## LaMgAg4Al2 (R-3m)
r2SCAN meta-GGA results
mean atomic volume: 20 Å³ per atom

## W2MnB2 (Immm, #71)
r2SCAN meta-GGA results
mean atomic volume: 11 Å³ per atom
experiment: W2MnB2 (P4/mbm): volume 10.58 Å³/atom (diffraction)

## C-type plutonium(III) oxide
r2SCAN+U results
mean atomic volume: 17 Å³ per atom
experiment: Pu2O3 (P-3m1): volume 15.21 Å³/atom (diffraction)

## Cs2TlBi2 (C2/c, #15)
r2SCAN+rVV10 results
mean atomic volume: 45 Å³ per atom